DFT results

CsMgF3 (#221) (ε_[111] = +1.5%, uniaxial) was studied in r2SCAN meta-GGA, where its calculated band gap equals 7.93 eV.
Within HSE06 hybrid DFT, Ga2AlBAs4 (#156) (-4.5% [1-100] uniaxial strain, lateral dimensions fixed) (remark: doubtful: the step to a band edge, which was taken from another method's bands, may not hold here) is found to have a calculated band gap of 0.45 eV.
w-BN (#186) (+3% [0001] uniaxial strain, lateral dimensions fixed) was studied in PBE0+D4, where its calculated band gap equals 7.28 eV. Experiment gives unstrained BN (hexagonal, P63/mmc) a band gap of 5.96 eV (indirect).
Within HSE06 hybrid DFT, CuAu-ordered In0.5Ga0.5P is found to have a calculated band gap of 1.79 eV. Measurements on In0.5Ga0.5P (alloy, F-43m) find a band gap of 1.98 eV.
Within GW (G0W0 from PBE), HfSSe (#11) is found to have a calculated band gap of 1.26 eV.
Within GLLB-SC, Ge3SSeTe (#156) ((11-20) biaxial strain, ε = -0.75%) (remark: doubtful: the k-points may have missed a band edge, or a crossing of bands) is found to have a calculated band gap of 0.78 eV.
Within GGA-PBEsol, TiReTe4 (#187) (at 0.5 GPa) is found to have a calculated band gap of 0.00 eV.
Within HSE06 hybrid DFT, Cu2ScAlO4 (P-3m1) is found to have a calculated band gap of 3.42 eV.
YTaO4 (#14) was studied in GW (G0W0 from PBE), where its calculated band gap equals 4.16 eV. Measurements on YTaO4 (phase not stated) find an optical gap of 5.1 eV (undoped, absorption and luminescence spectra).
Within r2SCAN meta-GGA, ordered KCl0.75Br0.25 (#47) is found to have a calculated band gap of 5.65 eV.
Within HSEsol, ordered MgSn0.5Si0.5O3 (#146) (ε_[0001] = +3.6%, uniaxial) is found to have a calculated band gap of 4.95 eV.
Within rev-vdW-DF2, NbW2CN2 (#8) ((001) plane strained biaxially by +1.5%, remaining dimensions unchanged) is found to have a calculated band gap of 0.00 eV.
Li6NBr3 (#87) was studied in GGA-PBE, where its calculated band gap equals 2.25 eV.
Within PBE+D3(BJ), NbWS2Se2 (#187) (at 2 GPa) is found to have a calculated band gap of 0.00 eV.
CdRh2O4 spinel (constrained to the ZnRh2O4 lattice) was studied in GGA-PBEsol, where its calculated band gap equals 0.93 eV.
A 2D sheet of HfPtS2Te2 was studied in RPBE, where its calculated band gap equals 0.15 eV.
In3TeSeS (#8) (at 4.5 GPa) was studied in DFT-LDA, where its calculated band gap equals 0.18 eV.
Au2In (#38) was studied in SCAN, where its calculated band gap equals 0.00 eV.
AlBN2 (P3m1) was studied in r2SCAN meta-GGA, where its calculated band gap equals 4.80 eV.
AuCu3-type ThSn3 ((001) biaxial strain, ε = -3%) was studied in optB86b-vdW, where its calculated band gap equals 0.00 eV. In experiments on unstrained ThSn3 (L1_2, Pm-3m), the band gap is 0 eV (a metal, no gap).
Within r²SCAN0, Ba2ZrTiO6 (P4mm) is found to have a calculated band gap of 4.99 eV. As measured, Ba2ZrTiO6 (alloy, Pm-3m) has a band gap of 3.3 eV (diffuse reflectance).
Within r2SCAN meta-GGA, a 2D sheet of ordered AlSe0.5S0.5 (constrained to the Ga2SeS lattice) is found to have a calculated band gap of 2.30 eV.
Within HSE06 hybrid DFT, NbP (#109) ((100) biaxial strain, ε = -2.4%) (remark: doubtful: the step to a band edge, which was taken from another method's bands, may not hold here) is found to have a calculated band gap of 0.00 eV. Experiment gives unstrained NbP (non-centrosymmetric tetragonal, I41md) a band gap of 0 eV (metallic, no gap).
Within HSE06+D3(BJ), SrZn2N2 (P-3m1) is found to have a calculated band gap of 1.51 eV. In the lab, it shows a band gap of 1.6 eV (powder).